DFT results

zincblende nickel monoxide (space group #216) by GGA-PBEsol => mean atomic volume 11 Å³/atom [observed: NiO (Fm-3m): volume 9.08 Å³/atom (diffraction)]
3C-silicon carbide (space group #216), ε_[001] = -1.2%, uniaxial by LDA => mean atomic volume 10 Å³/atom [observed: unstrained SiC (F-43m): volume 10.35 Å³/atom (diffraction)]
TaNb2VN4 (space group R3m), at 3 GPa by GGA-PBE => mean atomic volume 10 Å³/atom
In3GaSbAs3 (space group R3m), +0.5% biaxial strain in the (0001) plane by LDA => mean atomic volume 28 Å³/atom
AgAuSc2O4 (space group P-6m2) by MACE-MPA-0 (machine-learned potential) => mean atomic volume 14 Å³/atom
ScCu₂GaO₄ (space group #164), ε_[0001] = -0.8%, uniaxial by MACE-MPA-0 (machine-learned potential) => mean atomic volume 12 Å³/atom
B2 NbRu (space group #221) by PET-OMat-S (machine-learned potential) => mean atomic volume 16 Å³/atom [observed: volume 16.14 Å³/atom (diffraction)]
La3FeAl2O9 (space group P4/mmm), at 12 GPa by PET-OMat-S (machine-learned potential) => mean atomic volume 11 Å³/atom